First-principles data

Formula; Symmetry; Case; Functional; Remark; Result; experiment
PbFCl-type LaSeF; P4/nmm; -; r2SCAN; without LO-TO splitting; highest optical phonon frequency at Γ 299 cm-1; -
Ga2PN; P4/mmm; -; PBEsol; doubtful: the cell and its end members may not have kept one structure; ΔH_mix relative to GaN (Fm-3m) and GaP (Fm-3m) 399.4 meV per atom; -
CaHfO3; Cmcm; -; mBEEF; -; E_f -3.61 eV per atom; CaHfO3 (Pnma): formation enthalpy -433 kcal/mol (298 K)
CuMgP; F-43m; -; PBEsol; -; calculated VBM–CBM gap 0.81 eV; -
Al2CuSe4; I-42m; -; r2SCAN; -; "mean density of states in a window of roughly ±0.2 eV centred on E_F 0.574 states/eV per atom; G_Hill 20.75 GPa; isotropic Young's modulus in the Voigt–Reuss–Hill (VRH) scheme 53.72 GPa; c11 61.08 GPa; c12 44.62 GPa; c13 28.74 GPa"; -
HfTiSSe3; P3m1; at 1.5 GPa; rVV10; without LO-TO splitting; highest optical phonon frequency at Γ 311 cm-1; -
IrNaAgKH6; F-43m; -; PBEsol; -; "average high-frequency dielectric constant 4.854; mean long-wavelength refractive index 2.203; birefringence (n_e − n_o) 0.000"; -
Cu3HfSe2S2; Cmm2; -; HSE06; doubtful: it relaxed to a cell whose proportions differ from the given one's by over 8%; volume 22.9 Å³/atom; -
HfIr3; Pm-3m; -; r2SCAN; -; volume 15.3 Å³/atom; volume 15.13 Å³/atom (diffraction)
NiMo2Ti3; P4/mmm; -; r2SCAN; -; "ρ 7.288 g/cm^3; mean nearest-neighbour distance 2.679 Å; lattice parameter a 3.125 Å; unit cell dimension c 9.197 Å; ⟨d_NN⟩ (Ni site, 14-fold coordination) 2.843 Å"; -
Zn4Mg4S5Se3; R3m; -; PBEsol; -; E_f -1.02 eV per atom; -
K3P; P63/mmc; -; PET-OMAD-S (machine-learned potential); -; "c44 5.17 GPa; isotropic Poisson ratio (VRH) 0.301; aggregate compressional wave velocity V_P 3.560 km/s; S-wave velocity of the polycrystalline material 1.898 km/s; Debye temperature from elastic wave velocities 194.6 K"; -